Simulation summary

[DFT-HSE06] Mn6Zn2CN in Fm-3m, #225: enthalpy of formation = -0.12 eV atom⁻¹
[MS-PBEl] PdNiGeSi in Pmn21, #31 (remark: doubtful): near-Fermi-level density of states (DOS, window half-width ≈ 0.2 eV) = 0.258 states/eV per atom
[DFT-r2SCAN] Cs2MoO2S2 in C2/c, #15: lowest ω_opt(Γ) (< 0 if imaginary) = 26.43 cm-1, average high-frequency dielectric constant = 3.188, n_avg (long-wavelength limit, mean over directions) = 1.786
[DFT-HSE06] ZrMn2 in I4/mmm, #139, on the lattice of VMn2: lowest ω_opt(Γ) (< 0 if imaginary) = 236.2 cm-1
[mBJ] Hf2ZrS2Se4 in C2/m, #12, -1% biaxial strain in the (001) plane: computed smallest direct gap = 1.188 eV
[PBEsol+DMFT] CuPSe in Pmn21: largest persistent d-electron local moment in the paramagnet = 0.009 μ_B, largest unscreened (instantaneous) d-shell local moment = 0.483 μ_B, quasiparticle mass enhancement = 1.007
[DFT-PBEsol] Lu3CuO6 in P-1, #2, +2% uniaxial strain along [100]: computed smallest direct gap = 0.859 eV
[WC] BP in P-6m2, #187: average volume per atom = 10.4 Å³/atom; vs experiment: BP (F-43m): volume = 11.77 Å³/atom (diffraction)
[DFT-HSE06] Ga4PAs2Sb in Pmm2, on the lattice of Al4PAs2Sb: computed VBM–CBM gap = 0.97 eV
[PET-OMat-S (machine-learned potential)] GeSi2 in I41/amd, #141, +2% uniaxial strain along [100]: average volume per atom = 21.6 Å³/atom
[DFT-PBEsol] Ca3SnSe4 in P4/mmm, -0.8% biaxial strain in the (001) plane: strain energy E_s = 1.460 meV atom⁻¹, average in-plane normal stress (+ tensile, − compressive) = -1.162 GPa
[DFT-r2SCAN] Y3TiO in Pm-3m, #221: average volume per atom = 22.5 Å³/atom
[SevenNet-l3i5+D3(BJ) (machine-learned potential)] PbTa2O6 in P4/mmm, +1.5% uniaxial strain along [001]: average volume per atom = 14.2 Å³/atom
[N12-SX] ordered YIn0.5Ga0.5 in Amm2, #38: computed VBM–CBM gap = 0.00 eV
[r²SCAN+D3(BJ)] ScTeBr in C2/m: hole effective mass (harmonic mean over directions) = 0.579 m_e
[GAM] Cr2In in I4/mmm, #139: lowest ω_opt(Γ) (< 0 if imaginary) = 187.1 cm-1
[PET-MAD-S 1.6 (machine-learned potential)] Cd4ZnS4Te in I-4m2, #119: lowest ω_opt(Γ) (< 0 if imaginary) = 31.33 cm-1, lattice thermal conductivity (κ_xx + κ_yy + κ_zz)/3 at 300 K = 3.961 W/m-K, lattice contribution to the thermal conductivity normal to the c axis at 300 K = 4.765 W/m-K, isotropic average of the lattice thermal conductivity tensor at 300 K in the absence of isotopic disorder = 4.050 W/m-K
[DFT-r2SCAN] BaCaMgTe3 in Cmcm, #63, +3% biaxial strain in the (100) plane, other dimensions held: average distance from each atom to its closest neighbor = 3.002 Å, minimum first-shell distance around Ba = 3.620 Å, distance from barium to the furthest atom in its first coordination sphere = 3.637 Å
[PET-OMat-S (machine-learned potential)] Ag3CuAl2 in P3m1, #156: K_0 = 92 GPa
[DFT-r2SCAN] CoPdSi in F-43m, on the lattice of IrPdSi: average distance from each atom to its closest neighbor = 2.437 Å, average Co-site bond length (4 nearest neighbors) = 2.437 Å
[BEEF-vdW] Ti3S2Te4 in P3m1, #156, at 4 GPa: computed VBM–CBM gap = 0.00 eV
[DFT-PBEsol] kesterite Cu2ZnSnS4, +3.6% biaxial strain in the (001) plane, other dimensions held: strain energy E_s = 24.66 meV atom⁻¹, average in-plane normal stress (+ tensile, − compressive) = 5.215 GPa
[DFT-PBEsol] chalcopyrite Ga0.5Al0.5N, -2.25% biaxial strain in the (001) plane (remark: without LO-TO splitting): maximum zone-center phonon frequency (no LO-TO splitting) = 735 cm-1
[RS-DDH] Ruddlesden–Popper Sr3Ti2O7: computed smallest direct gap = 4.100 eV
[DFT-PBEsol] BeTe in F-43m, #216, -1% uniaxial strain along [001]: lattice thermal conductivity (κ_xx + κ_yy + κ_zz)/3 at 300 K = 86.48 W/m-K, lattice contribution to the thermal conductivity normal to the c axis at 300 K = 87.15 W/m-K, lattice contribution to the c-axis thermal conductivity at 300 K = 85.16 W/m-K, isotropic average of the lattice thermal conductivity tensor at 300 K in the absence of isotopic disorder = 177.1 W/m-K
[DFT-r2SCAN] Li2SnGeSe3S in Cm, #8 (remark: doubtful: the cell and its end members may not have kept one structure): alloy formation enthalpy from the Cm parent compounds Li2SnGeS4 and Li2SnGeSe4 = -0.661 meV atom⁻¹
[r²SCAN+D3(BJ)-ATM] Fr3AtI2Br3Cl3 in Cm, #8 (remark: doubtful: it includes the strain energy of another functional's geometry): enthalpy of formation = -1.39 eV atom⁻¹
[optB88-vdW] LaSbAs in P-6m2, #187: average volume per atom = 28.3 Å³/atom
[DFT-PBEsol] Al2B2PAs3 in Cm, #8: K_0 = 98 GPa
[DFT-PBEsol] YMg2SbO6 in R3: K_0 = 144 GPa
[AM05] Na3Ba3P2Sb in P-62m, #189 (remark: doubtful: it includes the strain energy of another functional's geometry): enthalpy of formation = -0.77 eV atom⁻¹
[SevenNet-0 (machine-learned potential)] Cu2SiTe3 in Cm, #8: average volume per atom = 26.5 Å³/atom